Calculations on a neutral V_S center (site 1 of 3) in a sheet of ordered WSe0.25S1.75 (36 atoms per supercell) with GGA-PBE yield a computed width of the largest electronic gap close to EF of 1.345 eV and a computed energy separation between the highest filled and lowest empty states of 1.345 eV. In the lab, undoped SnS1.25Se0.75 (alloy, P-3m1) shows an optical gap of 1.71 eV (300 K, piezoreflectance). With PBE+D3, we obtain for a neutral S vacancy (site 5 of 5) in Sn4S5Se3 in Pm (24-atom cell) a computed width of the largest electronic gap close to EF of 0.276 eV and a computed energy separation between the highest filled and lowest empty states of 0.276 eV. With HSE06+D3(BJ), we obtain for a neutral V_Ag center (site 1 of 2) in monoclinic CdAg4SrO4 in No. 5 (30 atoms per supercell) a computed width of the largest electronic gap close to EF of 1.251 eV, a computed energy separation between the highest filled and lowest empty states of 0.429 eV, a total magnetization of the cell of 0.999 μ_B and a maximum spin magnetic moment on a single atom of 0.224 μ_B. Calculations on trigonal ordered Hf1.5Ti0.5SiC3 in No. 157 with r²SCAN yield a computed width of the largest electronic gap close to EF of 0.781 eV and a computed energy separation between the highest filled and lowest empty states of 0.781 eV. With r²SCAN, we obtain for a neutral O_i center in tetragonal ordered HfGe0.5Si0.5O4 in No. 82 (24 atoms per supercell) a computed width of the largest electronic gap close to EF of 4.950 eV and a computed energy separation between the highest filled and lowest empty states of 4.950 eV. When In0.6Al0.4N (alloy, P63mc) is measured, the optical gap is 2.3 eV (film, 298 K, apparent gap, high residual carrier concentration, optical transmittance). With r²SCAN+rVV10, we obtain for a Sn_In center (site 2 of 3) in rhombohedral ordered In0.6Al0.4N in No. 160 (1 in every 12 substituted) a computed width of the largest electronic gap close to EF of 0.481 eV and a computed energy separation between the highest filled and lowest empty states of 0.000 eV. Calculations on lithium niobate-type ZnGeO3 with r²SCAN yield a computed width of the largest electronic gap close to EF of 2.380 eV and a computed energy separation between the highest filled and lowest empty states of 2.380 eV. Calculations on trigonal Zn2MgTe3 in No. 156 with HSE yield a computed width of the largest electronic gap close to EF of 2.236 eV and a computed energy separation between the highest filled and lowest empty states of 2.236 eV. With HSE, we obtain for a Mg_Na center (site 1 of 3) in orthorhombic ordered NaCl0.75Br0.25 in No. 71 (25% Mg doping, -0.75% biaxial strain in the (100) plane) a computed width of the largest electronic gap close to EF of 4.202 eV and a computed energy separation between the highest filled and lowest empty states of 0.000 eV. With HSE06@PBE, we obtain for K2GeAs2 in Ibam a computed width of the largest electronic gap close to EF of 1.559 eV and a computed energy separation between the highest filled and lowest empty states of 1.559 eV. With GGA-PBEsol, we obtain for a neutral Al_i center in monoclinic ordered In0.5Ga0.25Al0.25N in No. 4 (32 atoms per supercell) a computed width of the largest electronic gap close to EF of 0.629 eV and a computed energy separation between the highest filled and lowest empty states of 0.000 eV. With HSE, we obtain for a Pb_Sn center in cubic SnPtZr in No. 216 (1 in every 16 substituted) a computed width of the largest electronic gap close to EF of 1.330 eV and a computed energy separation between the highest filled and lowest empty states of 1.330 eV.